DFT results

r²SCAN gives ScRe2O6 in #14 a magnetic moment per atom of 0.00 Bohr magnetons per atom.
r²SCAN+rVV10 predicts that TlMn3O6 in #12 has a modulus of elasticity in shear of 45 GPa and a Young's modulus of 116 GPa.
PET-OMat, harmonic, on a structure that the potential relaxed and DFT didn't gives Ba3CoO3I2 in #187 a minimum optical mode frequency at Γ from a machine-learning force field (MLFF, imaginary modes negative) of 31 1/cm, a maximum phonon frequency at Γ from a machine-learned interatomic potential (no NAC) of 437 1/cm, a lowest vibrational wavenumber among modes that double the unit cell (machine-learned force field, negative when imaginary) of 16 1/cm, a largest imaginary phonon frequency from a machine-learning potential (given as negative, 0 if none) of 0 1/cm, a highest phonon frequency from a machine-learned interatomic potential of 450 1/cm and an average vibrational frequency calculated with a machine-learned force field of 168 1/cm.
r²SCAN+rVV10 predicts that BeBrF in C2/c has a computed band gap of 6.09 eV.
r²SCAN predicts that Ba3Ta6Si4O26 in #189 has a computed smallest direct gap of 3.63 eV.
r²SCAN predicts that NaLaTc2O6 in #26 has a magnetic moment per atom of 0.00 Bohr magnetons per atom.
r²SCAN predicts that Li2TlCuCl4 in #121 has an average volume per atom of 23.1 Å³ per atom.
r²SCAN gives NiNb3S6 in #182 an average volume per atom of 17.5 Å³ per atom. In experiments on it, the volume is 17.12 Å³/atom (diffraction).
PBEsol+U+V gives LiNi2FeO4 in #123 (element: Fe) an average linear-response Hubbard U of 5.91 eV, a mean linear-response V (metal–ligand) of 0.85 eV and a fraction of d character at the top of the valence band in PBEsol+U+V of 11 %.
r²SCAN predicts that Ca2Co3Zn14 in #166 has an average volume per atom of 15.1 Å³ per atom.
r²SCAN+U gives LiMnAsO4 in #7 a formation energy per atom of -1.91 eV per atom.
r²SCAN+rVV10 predicts that SiAs2 in Cm has a magnetic moment per atom of 0.00 Bohr magnetons per atom.
r²SCAN+D3 gives β-ZrNBr an average volume per atom of 18.7 Å³ per atom. Experiment gives ZrNBr (Pmmn) a volume of 21.37 Å³/atom (diffraction).
r²SCAN+rVV10 predicts that TlGeTe2 in C2/c has a magnetic moment per atom of 0.00 Bohr magnetons per atom.
GGA-PBE gives NaOH in #19 a B0 of 21 GPa.
r²SCANh gives Li2SrSiS4 in I-42m an average volume per atom of 20.4 Å³ per atom.
GGA-PBE gives ZrPdIn in #190 a magnetic moment per atom of 0.00 Bohr magnetons per atom.
r²SCAN+U predicts that NiMn(TeO3)2 in P21/c has a formation energy per atom of -1.36 eV per atom.
r²SCAN predicts that Rb5AuSn4 in Cm has an average volume per atom of 48.2 Å³ per atom.
GGA-PBE gives Dy2GeTe in #141 a formation energy per atom of -1.15 eV per atom.
GGA-PBE predicts that As in #141 has an average volume per atom of 20.3 Å³ per atom. As measured, As (R-3m) has a volume of 21.33 Å³/atom (78 K, diffraction).
BEEF-vdW against the same mixture predicts that Nb2CuC in #194 (compare: mixture) has a BEEF-vdW energy relative to the mixture of competing phases of 165 meV/atom.
r²SCAN+U predicts that NiFeVO5 in #15 has an average volume per atom of 12.0 Å³ per atom.
r²SCAN predicts that UPS in #51 (remark: the magnetic order is undecided) has a maximum on-site magnetic moment of 2.35 μ_B, a saturation magnetic polarisation Js of 0.50 T, an abs(P(EF)) of 75 % and a magnetic energy difference ΔE = E_other − EFM (lowest-energy other order) of 2 meV per magnetic atom. Measurements on UPS (P4/nmm) find a saturation moment per atom of 0.3467 μB (5 K, spontaneous moment from easy-axis magnetisation). Measurements on UPS (ZrSiS type, P4/nmm) find an ordered moment of 1.6 μB (for U).
GGA-PBE predicts that SrYPt2 in #63 has an average volume per atom of 24.8 Å³ per atom.
r²SCAN gives Eu3NbO6 in #14 a formation energy per atom of -3.25 eV per atom.
r²SCAN gives LuF3 in #62 (spin-restricted) a modulus of elasticity in shear of 44.6 GPa and a Young's modulus of 113 GPa.
r²SCAN predicts that V4FeP in #97 has a calculated density of 6.40 g/cm^3, a cohesive energy of 4.88 eV per atom and a N(EF) of 0.615 per eV per atom.
r²SCAN predicts that CoOsAs4 in P2/m has a formation energy per atom of -0.26 eV per atom.
r²SCAN gives MgMn3Rh4Te4 in #115 an average volume per atom of 19.5 Å³ per atom.
r²SCAN predicts that SrCaAl2 in #38 has a magnetic moment per atom of 0.00 Bohr magnetons per atom.
GGA-PBE gives Li2MnO2 in #164 (compare: mixture) an equilibrium volume V0 (GGA-PBE) of 9.33 Å³ per atom, a formation energy (DFT-PBE) of -1.595 eV per atom and a PBE maximum on-site magnetic moment of 4.11 μ_B. Measurements on it find a volume of 9.38 Å³/atom (diffraction).